How well do first-principles methods describe tetragonal GeO2?

### Lattice constant c
| source | value | notes |
|---|---|---|
| DFT-PBEsol | 2.887 Å | calculated |
| revPBE+D3 | 2.9 Å | calculated |
| r2SCAN+rVV10 | 2.869 Å | calculated |
| optB86b-vdW | 2.896 Å | calculated |
| DFT-r2SCAN | 2.877 Å | calculated |
| DFT-PBE | 2.906 Å | calculated |
| HSEsol | 2.849 Å | calculated |
| PBE0 | 2.863 Å | calculated |
| DFT-HSE06 | 2.862 Å | calculated |
| vdW-DF-cx | 2.889 Å | calculated |
| DFT (LDA) | 2.872 Å | calculated |
| rVV10 | 2.937 Å | calculated |
| optB88-vdW | 2.907 Å | calculated |
| rev-vdW-DF2 | 2.899 Å | calculated |
| expt. | 2.852 Å | argutite (tetragonal) |
| expt. | 2.87 Å | C4 (rutile) type |

### Shear modulus
| source | value | notes |
|---|---|---|
| PBE0 | 151 GPa | calculated |
| MACE-MPA-0 (machine-learned potential) | 129.6 GPa | calculated |
| r2SCAN+rVV10 | 150 GPa | calculated |
| HSEsol | 157 GPa | calculated |
| rVV10 | 114 GPa | calculated |
| DFT-PBEsol | 132.6 GPa | calculated |
| vdW-DF-cx | 130 GPa | calculated |
| RPBE | 116 GPa | calculated |
| revTPSS | 134 GPa | calculated |
| DFT-HSE06 | 151 GPa | calculated |
| MS2 | 145 GPa | calculated |
| DFT (LDA) | 141 GPa | calculated |
| DFT-r2SCAN | 149 GPa | calculated |
| BLYP | 116 GPa | calculated |
| expt. | 150.8 GPa | rutile structure, 298 K, isotropic average |
| expt. | 150 GPa | tetragonal |
| expt. | 150.9 GPa | rutile, 293 K, Hill average of single-crystal elastic constants, ultrasonic pulse |

### Electronic dielectric constant
| source | value | notes |
|---|---|---|
| DFT-r2SCAN | 4.01 | calculated |
| PBE+D3(BJ)-ATM | 4.522 | calculated |
| DFT (LDA) | 4.302 | calculated |
| r2SCANh | 3.83 | calculated |
| r2SCAN with independent particles and HSE06's gap | 3.66 | calculated |
| SOGGA | 4.384 | calculated |
| AM05 | 4.233 | calculated |
| DFT-PBE | 4.36 | calculated |
| HSE06, on the structure from B3LYP | 3.92 | calculated |
| SOGGA11 | 4.12 | calculated |
| DFT-HSE06 | 3.83 | calculated |
| r2SCAN+D3(BJ)-ATM | 3.991 | calculated |
| DFT-PBEsol | 4.404 | calculated |
| r2SCAN shifted to the HSE06 gap | 3.67 | calculated |
| expt. | 4.4 | along c |
| expt. | 4.1 | in the basal plane |